DFT results

Formula & Symmetry & Case & Method & Remark & Result & experiment \\
\hline
Ti$_{4}$ZnGeC$_{2}$ & P$\bar{6}$m2 & - & LDA & - & mean density of states in a window of roughly ±0.2 eV centred on E$_{F}$ 0.502 states/eV per atom & - \\
hafnium silicate (HfSiO$_{4}$) & Ima2 & uniaxial [100] strain of -1% & PBE & - & distance from Hf to its farthest first-shell neighbor 1.954 angstrom; strain averaged over the two transverse directions 0.291 % & - \\
ordered Sn$_{0.5}$Si$_{0.5}$Se$_{2}$ & C2 & - & PBEsol & - & average volume per atom 31 Å³/atom & - \\
InTe & P63/mmc & - & PET-OMat-S (machine-learned potential) & - & average volume per atom 32 Å³/atom & InTe (Fm-3m): volume 29.22 Å³/atom (diffraction) \\
SnBi2Te4 & - & sheet & PBEsol & - & calculated energy gap 0.7 eV & - \\
LaHfN2 & P4/mmm & - & PET-OMat-S (machine-learned potential) & - & lowest optical phonon frequency at Γ (imaginary shown as negative) -184.2 cm^-1 & - \\
full-Heusler FeNi$_{2}$Si & - & - & PBEsol & - & unit cell dimension a 5.576 angstrom; volumetric mass density 7.713 g cm⁻³; mean NN distance 2.414 angstrom & a = 5.563 Å (X-ray diffraction) \\
GaBNP & P3m1 & - & rev-vdW-DF2 & - & mean density of states in a window of roughly ±0.2 eV centred on E$_{F}$ 0.165 states/eV per atom; average v$_{F}$ 11.53 10⁵ m/s & - \\
anti-Ruddlesden-Popper Sr$_{4}$Sb$_{2}$O & - & - & r2SCAN+rVV10 & - & CBM effective mass 0.24 m_0 & - \\
Ga2AlP3 & P3m1 & +2% uniaxial strain along [0001] & LDA & - & average volume per atom 20 Å³/atom & - \\
L10 iron platinum & P4/mmm & - & PBE & - & mean density of states in a window of roughly ±0.2 eV centred on E$_{F}$ 0.618 states/eV per atom; spin polarization near the Fermi level -36.55 %; maximum site-projected spin moment 2.832 μB & ordered moment 2.8 μB (for Fe, by neutron diffraction, on a bulk sample) \\
CuPt-ordered GaP$_{0.5}$As$_{0.5}$ & - & (11$\bar{2}$0) plane strained biaxially by +1.5% & vdW-DF2 & without LO-TO splitting & highest phonon wavenumber at q = 0 (without LO–TO splitting) 300 cm^-1 & - \\
strontium lanthanum gallate (SrLaGaO$_{4}$) & I4mm & uniaxial [110] strain of +2% & PBEsol & - & CBM effective mass 0.65 m_0 & - \\
ScGa$_{3}$O$_{6}$ & Cm & (001) plane strained biaxially by +1.6% & GFN1-xTB (tight binding) & - & strain energy per atom 3.909 meV/atom; average of the two in-plane principal stresses (tension taken as positive) 3.729 GPa & - \\
Gd2BiO2 & I4/mmm & - & LAK & - & magnetic moment per atom 2.8 μ_B/atom & - \\
silicon carbide (SiC) & P$\bar{6}$m2 & - & PET-OMat-S (machine-learned potential) & - & average volume per atom 9 Å³/atom & SiC (R3m): volume 10.35 Å³/atom (diffraction) \\
Ti$_{3}$VO$_{8}$ & P$\bar{4}$m2 & uniaxial [001] strain of +1.6% & PBE & - & strain averaged over the two transverse directions -0.461 % & - \\
ordered Na$_{0.5}$Li$_{0.5}$Ta$_{0.5}$Nb$_{0.5}$O$_{3}$ & R3 & (0001) plane strained biaxially by +2.4% & PBE & doubtful: the result may have an error that comes from the set-up or the analysis & CBM effective mass 1.20 m_0 & - \\
ordered Ga$_{0.5}$Al$_{0.5}$As & P3m1 & (0001) plane strained biaxially by -2.4%, remaining dimensions unchanged & PBEsol & - & mean NN distance 2.417 angstrom; minimum distance from Ga to its nearest neighbors 2.421 angstrom; distance from Ga to its farthest first-shell neighbor 2.444 angstrom & - \\
ordered Ga$_{0.5}$AlIn$_{0.5}$O$_{3}$ & Cm & (001) plane strained biaxially by -1% & HSE06@PBE & - & calculated energy gap 3.9 eV & - \\
ZnMn2O4 & I41/amd & +1.2% uniaxial strain along [001] & PBEsol & not the ground state & magnetic moment per atom 1.1 μ_B/atom & - \\
ordered Ba$_{0.5}$Sr$_{0.5}$HfO$_{3}$ & Fm$\bar{3}$m & - & TPSS & - & CBM effective mass 0.44 m_0 & - \\
InGaAlN$_{3}$ & P3m1 & - & PBE & - & hole effective mass (harmonic mean over directions) 0.497 m_0 & - \\
Zr$_{6}$NiZn & Pm$\bar{3}$ & - & PBE & - & mean density of states in a window of roughly ±0.2 eV centred on E$_{F}$ 1.286 states/eV per atom & - \\
ordered InTe$_{0.375}$Se$_{0.375}$S$_{0.25}$ & P3m1 & uniaxial [1$\bar{1}$00] strain of -2.4% & PBE+D3(BJ) & - & calculated minimum vertical band gap 0.179 eV & - \\
ordered In$_{0.5}$Al$_{0.25}$Ga$_{0.25}$As$_{0.75}$Sb$_{0.25}$ & Pmm2 & - & PBEsol & - & unit cell dimension a 4.234 angstrom; unit-cell edge length b 8.452 angstrom; unit-cell edge length c 5.981 angstrom; volumetric mass density 5.220 g cm⁻³; mean NN distance 2.542 angstrom & - \\
ordered KBr$_{0.5}$I$_{0.5}$ & P4/mmm & - & PBE & without LO-TO splitting & highest phonon wavenumber at q = 0 (without LO–TO splitting) 121 cm^-1 & - \\
CoAgNi & P3m1 & - & vdW-DF-cx & doubtful & E$_{form}$ 0.3 eV/atom & - \\
TaW$_{2}$ & Fmmm & uniaxial [001] strain of -1.2% & PBEsol & - & mean density of states in a window of roughly ±0.2 eV centred on E$_{F}$ 0.444 states/eV per atom; average v$_{F}$ 7.822 10⁵ m/s; strain energy per atom 2.140 meV/atom; σ$_{uniaxial}$ (tensile > 0) -3.628 GPa & - \\
LaNbS$_{4}$ & I$\bar{4}$m2 & at 3 GPa & PBEsol & - & unit cell dimension a 5.024 angstrom; unit-cell edge length c 12.25 angstrom; volumetric mass density 3.869 g cm⁻³; mean NN distance 2.447 angstrom; mean bond length between the La site and its 6 nearest neighbours 2.722 angstrom & - \\
Ga$_{2}$AlAsSb$_{2}$ & Imm2 & - & r²SCAN & - & calculated minimum vertical band gap 0.553 eV & - \\
ordered Ga$_{0.5}$Al$_{0.5}$Se$_{0.5}$S$_{0.5}$ & P3m1 & (0001) plane strained biaxially by -1.2% & PBEsol & - & calculated energy gap 1.2 eV & - \\